DFT results

Formula & Symmetry & Method & Remark & Computed energy gap [eV] & experimental value \\
\hline
orthorhombic CoPSe & Pca2$_{1}$, No. 29 & HSE06 hybrid DFT & - & 1.71 & - \\
orthorhombic ZrNb$_{2}$Ru$_{5}$B$_{2}$ & Cmmm, No. 65 & r2SCAN meta-GGA & - & 0.00 & - \\
hexagonal CaPd$_{2}$Sn & P6$_{3}$/mmc, No. 194 & r2SCAN meta-GGA & - & 0.00 & - \\
cubic Ca$_{3}$Pd$_{4}$Ga$_{4}$ & I-43m, No. 217 & r2SCAN meta-GGA & - & 0.00 & - \\
hexagonal Cs$_{3}$Ru$_{2}$Cl$_{9}$ & P6$_{3}$/mmc, No. 194 & HSE06 hybrid DFT & - & 1.82 & - \\
tetragonal Li$_{8}$N$_{2}$Po & I4$_{1}$md, No. 109 & HSE06 hybrid DFT & - & 2.75 & - \\
Sr2CdZrS5 & Cmc21 & HSE06 hybrid DFT & - & 1.96 & - \\
monoclinic Rb$_{2}$Ba$_{2}$IrO$_{6}$ & C2/m, No. 12 & HSE06 hybrid DFT & - & 2.23 & - \\
monoclinic Mg$_{2}$In$_{6}$Sn & C2/m, No. 12 & r2SCAN meta-GGA & - & 0.00 & - \\
monoclinic NiGeSe & P2$_{1}$/c, No. 14 & HSE06 hybrid DFT & - & 0.00 & - \\
monoclinic K$_{2}$Cu$_{2}$PdBr$_{6}$ & C2/m, No. 12 & HSE06 hybrid DFT & - & 1.67 & - \\
orthorhombic SmIrIn$_{2}$ & Cmcm, No. 63 & r2SCAN meta-GGA & 4f levels left out & 0.00 & - \\
rhombohedral Tl$_{2}$AtBr & R-3m, No. 166 & HSE06 hybrid DFT & - & 2.27 & - \\
monoclinic C$_{7}$H$_{19}$Cl$_{2}$N$_{3}$OPtS & Cc, No. 9 & HSE06 hybrid DFT & - & 4.28 & - \\
monoclinic PtF$_{4}$ & P2/c, No. 13 & HSE06 hybrid DFT & - & 3.58 & - \\
AuTe2Cl & Cmcm & HSE06 hybrid DFT & - & 0.00 & - \\
orthorhombic TeS & P2$_{1}$2$_{1}$2$_{1}$, No. 19 & HSE06 hybrid DFT & - & 1.48 & - \\
orthorhombic In(NH$_{3}$)F$_{3}$ & Aem2, No. 39 & HSE06 hybrid DFT & - & 6.30 & - \\
monoclinic CaPdScO$_{4}$ & C2/c, No. 15 & r2SCAN meta-GGA & - & 0.71 & - \\
monoclinic RbCuPuTe$_{2}$Se & P2$_{1}$/m, No. 11 & HSE06 hybrid DFT & - & 0.00 & - \\
tetragonal Tl$_{2}$MnBr$_{5}$ & P4/mmm, No. 123 & HSE06 hybrid DFT & - & 0.00 & - \\
rhombohedral K$_{3}$Tb$_{3}$ThSe$_{8}$ & R-3m, No. 166 & HSE06 hybrid DFT & 4f levels left out & 2.75 & - \\
orthorhombic La$_{3}$TiSe$_{6}$ & Cmc2$_{1}$, No. 36 & HSE06 hybrid DFT & - & 1.59 & - \\
LiYI4 & C2/m & r2SCAN+rVV10 & - & 2.47 & - \\
orthorhombic HgIBr & Cmc2$_{1}$, No. 36 & HSE06 hybrid DFT & - & 2.96 & HgIBr (alloy, Cmc21): band gap = 2.7 eV (approximate absorption edge from UV-vis diffuse reflectance) \\
tetragonal La$_{2}$Co$_{2}$PdP$_{4}$ & P-4m2, No. 115 & r2SCAN meta-GGA & - & 0.00 & - \\
monoclinic SrHfBr$_{6}$ & C2/m, No. 12 & HSE06 hybrid DFT & - & 4.11 & - \\
rhombohedral Rb$_{2}$K$_{2}$HgSb$_{2}$ & R-3m, No. 166 & HSE06 hybrid DFT & - & 1.46 & - \\
orthorhombic Co$_{3}$Ta$_{2}$S$_{8}$ & Pbam, No. 55 & r2SCAN meta-GGA & - & 0.00 & - \\
triclinic C$_{16}$H$_{17}$ClO & P-1, No. 2 & HSE06 hybrid DFT & - & 4.07 & - \\
monoclinic Ag$_{2}$Ni$_{3}$F$_{8}$ & C2/m, No. 12 & HSE06 hybrid DFT & - & 4.10 & - \\
monoclinic Na$_{2}$Zn$_{3}$F$_{8}$ & C2/m, No. 12 & HSE06 hybrid DFT & - & 6.73 & - \\